compound; symmetry; method; calculated direct band gap [eV]; experiment
PbNa₂Cl₄; Pbam, #55; r2SCAN+rVV10; 4.16; -
Zn₂TeSe; R3m, #160; HSE06; 1.55; ZnSe0.5Te0.5 (alloy, F-43m): band gap 2.3 eV
Mg₄TeS₃; P-6m2, #187; HSE06; 1.76; -
CrSrO₄; P2₁/c, #14; HSE06; 4.30; -
YSrSi₄N₇; P6₃mc, #186; r2SCAN; 3.57; -
CdSb2O6; P42/mnm; HSE06; 2.21; -
(NH4)2Zn2P6O18·8H2O; P-1; r2SCAN+rVV10; 5.59; -
Sb₂Se₂S; R-3m, #166; HSE06; 0.31; Sb2Se2S (alloy, Pnma): band gap 1.25 eV (nanostructure, optical absorption)
TlBiO2; P2/c; r2SCAN; 1.69; -
Bi₂KF₇; R-3m, #166; HSE06; 5.94; -
ZnBa₂F₆; Cmce, #64; HSE06; 7.42; -
Th₂H₃N₃; Cm, #8; r2SCAN+rVV10; 2.27; -